evGW0 from r2SCAN predicts that O₆Sc₃Y in Ibca, No. 73 has a minimum vertical QP gap in eigenvalue-only self-consistent GW with fixed W (evGW0) of 6.94 eV.
As measured, ZrSnS3 (Pnma) has a band gap of 1.16 eV (powder, optical measurement). evGW0 from r2SCAN gives ZrSnS3 in Pnma a minimum vertical QP gap in eigenvalue-only self-consistent GW with fixed W (evGW0) of 1.93 eV.
evGW0 from r2SCAN predicts that GaNO₂Zn₂ in Cmc2₁, No. 36 has a minimum vertical QP gap in eigenvalue-only self-consistent GW with fixed W (evGW0) of 3.29 eV.
evGW0 from r2SCAN gives NaCN2H in Pbcm a minimum vertical QP gap in eigenvalue-only self-consistent GW with fixed W (evGW0) of 7.72 eV.
When GeRu (P213) is measured, the band gap is 0.15 eV (B20 cubic, ceramic, electrical resistivity). evGW0 from r2SCAN gives FeSi-type GeRu a minimum vertical QP gap in eigenvalue-only self-consistent GW with fixed W (evGW0) of 0.45 eV.
evGW0 from r2SCAN predicts that Cd₂HgTe₃ in Cc, No. 9 has a minimum vertical QP gap in eigenvalue-only self-consistent GW with fixed W (evGW0) of 1.10 eV.
evGW0 from r2SCAN gives ordered GaSb₀.₅P₀.₅ in I4̄2d, No. 122 a minimum vertical QP gap in eigenvalue-only self-consistent GW with fixed W (evGW0) of 1.92 eV.
evGW0 from r2SCAN gives α-Y2Si2O7 in P-1 a minimum vertical QP gap in eigenvalue-only self-consistent GW with fixed W (evGW0) of 8.10 eV.
evGW0 from r2SCAN predicts that silver diphosphide in P2₁/c, No. 14 has a minimum vertical QP gap in eigenvalue-only self-consistent GW with fixed W (evGW0) of 1.32 eV.
In the lab, Al2GaN3 (alloy, P63mc) shows a band gap of 4.87 eV (film, optical transmittance and reflectance). evGW0 from r2SCAN gives Al₂GaN₃ in Cm, No. 8 a minimum vertical QP gap in eigenvalue-only self-consistent GW with fixed W (evGW0) of 5.42 eV.
evGW0 from r2SCAN predicts that CaTi5O11 in P21/c has a minimum vertical QP gap in eigenvalue-only self-consistent GW with fixed W (evGW0) of 4.94 eV.
evGW0 from r2SCAN gives aluminum tetraoxycarbide in Cmc2₁, No. 36 a minimum vertical QP gap in eigenvalue-only self-consistent GW with fixed W (evGW0) of 6.66 eV.
evGW0 from r2SCAN predicts that K4Sn2Si3O12 in R-3c has a minimum vertical QP gap in eigenvalue-only self-consistent GW with fixed W (evGW0) of 6.51 eV.
evGW0 from r2SCAN gives Ge₂K₄O₁₂Si₃ in R3̄c, No. 167 a minimum vertical QP gap in eigenvalue-only self-consistent GW with fixed W (evGW0) of 6.42 eV.
In experiments on ZnSnO3 (R3c), the band gap is 3.4 eV. evGW0 from r2SCAN gives LiNbO3-type ZnSnO3 in R3c a minimum vertical QP gap in eigenvalue-only self-consistent GW with fixed W (evGW0) of 3.86 eV.
evGW0 from r2SCAN predicts that Ag2AlBO4 in I-4 has a minimum vertical QP gap in eigenvalue-only self-consistent GW with fixed W (evGW0) of 3.57 eV.
evGW0 from r2SCAN gives AlGeSe3 in P-31m a minimum vertical QP gap in eigenvalue-only self-consistent GW with fixed W (evGW0) of 2.98 eV.
evGW0 from r2SCAN gives ordered Sb₂Te₁.₅Se₁.₅ in Cm, No. 8 a minimum vertical QP gap in eigenvalue-only self-consistent GW with fixed W (evGW0) of 0.33 eV.
When SiC (3C, F-43m) is measured, the smallest direct gap is 6.0 eV (298 K). evGW0 from r2SCAN gives 2H-SiC in P63mc a minimum vertical QP gap in eigenvalue-only self-consistent GW with fixed W (evGW0) of 5.50 eV.
evGW0 from r2SCAN gives Ag₂₃F₈KS₈ in P1, No. 1 a minimum vertical QP gap in eigenvalue-only self-consistent GW with fixed W (evGW0) of 1.45 eV.
evGW0 from r2SCAN gives PbSnTe₂ in R3̄m, No. 166 a minimum vertical QP gap in eigenvalue-only self-consistent GW with fixed W (evGW0) of 0.68 eV.
evGW0 from r2SCAN gives GaGeO₃ in P3̄1m, No. 162 a minimum vertical QP gap in eigenvalue-only self-consistent GW with fixed W (evGW0) of 5.09 eV.
evGW0 from r2SCAN predicts that InSiTe₃ in P3̄1m, No. 162 has a minimum vertical QP gap in eigenvalue-only self-consistent GW with fixed W (evGW0) of 1.39 eV.
evGW0 from r2SCAN predicts that monocalcium aluminate in P2₁/m, No. 11 has a minimum vertical QP gap in eigenvalue-only self-consistent GW with fixed W (evGW0) of 8.56 eV.
evGW0 from r2SCAN predicts that InMg₂O₆Ta in R3, No. 146 has a minimum vertical QP gap in eigenvalue-only self-consistent GW with fixed W (evGW0) of 5.91 eV.
evGW0 from r2SCAN gives AgORb in I4/mmm, No. 139 a minimum vertical QP gap in eigenvalue-only self-consistent GW with fixed W (evGW0) of 3.63 eV.
evGW0 from r2SCAN predicts that La₂O₅Sn in Pnma, No. 62 has a minimum vertical QP gap in eigenvalue-only self-consistent GW with fixed W (evGW0) of 5.06 eV.
evGW0 from r2SCAN gives wurtzite magnesium sulfide a minimum vertical QP gap in eigenvalue-only self-consistent GW with fixed W (evGW0) of 5.82 eV.
evGW0 from r2SCAN predicts that AgGa₅Te₈ in P4̄2m, No. 111 has a minimum vertical QP gap in eigenvalue-only self-consistent GW with fixed W (evGW0) of 1.26 eV.
evGW0 from r2SCAN gives P₁₀Si₇Sr in P1, No. 1 a minimum vertical QP gap in eigenvalue-only self-consistent GW with fixed W (evGW0) of 1.69 eV.